First-principles data

1. hexagonal NbAu2 (P6/mmm), at the r²SCAN equilibrium geometry: RPA cohesive energy 4.67 eV per atom
2. cubic Cs2KMnF6 (Fm-3m): r²SCAN cohesive energy 4.10 eV per atom
3. copper(II) aluminate spinel, at the r²SCAN equilibrium geometry: RPA cohesive energy 5.38 eV per atom
4. orthorhombic Cr3B4 (Immm): r²SCAN+rVV10 cohesive energy 5.60 eV per atom
5. antifluorite diberyllium carbide: r²SCAN cohesive energy 5.35 eV per atom [measured: cohesive energy 5.12 eV per atom (cubic, atomization energy from thermochemical data at 298 K)]
6. NiAs-type AuSn: r²SCAN cohesive energy 3.47 eV per atom
7. wulfenite (PbMoO4) (I41/a): r²SCAN+rVV10 cohesive energy 5.42 eV per atom
8. AuCu3-type uranium trialuminide: r²SCAN cohesive energy 4.38 eV per atom
9. diamond-cubic germanium: r²SCAN cohesive energy 3.87 eV per atom [measured: cohesive energy 3.89 eV per atom (with the zero-point energy taken out)]
10. perovskite rubidium cobalt trifluoride: r²SCAN cohesive energy 4.23 eV per atom
11. rhombohedral SnP2S6 (R3): r²SCAN+rVV10 cohesive energy 3.60 eV per atom
12. orthorhombic Mn3B4 (Immm), at the r²SCAN equilibrium geometry: RPA cohesive energy 4.60 eV per atom
13. calcite-type nickel(II) carbonate: r²SCAN cohesive energy 5.54 eV per atom
14. Tl2Cu2SnS4 (Ibam): r²SCAN cohesive energy 3.40 eV per atom
15. cubic SrF2 (Fm-3m): r²SCAN+rVV10 cohesive energy 5.52 eV per atom [measured: cohesive energy 5.29 eV per atom (fluorite)]
16. rhombohedral K3B6O10Br (R3m): r²SCAN cohesive energy 5.98 eV per atom
17. orthorhombic La3LuSe6 (Pnnm): r²SCAN cohesive energy 5.43 eV per atom
18. BiSeI (Pnma): r²SCAN+rVV10 cohesive energy 2.73 eV per atom
19. orthorhombic caesium tetrachloromercurate (Pnma): r²SCAN cohesive energy 2.66 eV per atom
20. orthorhombic yttrium trifluoride: r²SCAN cohesive energy 6.15 eV per atom [measured: cohesive energy 6.14 eV per atom (heats of formation)]
21. K2NiF4-type distrontium titanate: r²SCAN+rVV10 cohesive energy 6.30 eV per atom
22. orthorhombic GdPt (Pnma): r²SCAN+rVV10 cohesive energy 6.46 eV per atom
23. cubic HfMo2 (Fd-3m): r²SCAN cohesive energy 6.06 eV per atom
24. alpha-iron sesquioxide (R-3c): r²SCAN+rVV10 cohesive energy 5.41 eV per atom [measured: cohesive energy 4.97 eV per atom (rhombohedral, atomization enthalpy at 298 K, thermochemical cycle)]